Calculated properties

With r2SCAN+U, we obtain for MnV2O6 [C2] a calculated least direct gap of 2.34 eV. In the lab, MnV2O6 (C2/m) shows a smallest direct gap of 1.44 eV (powder, diffuse reflectance).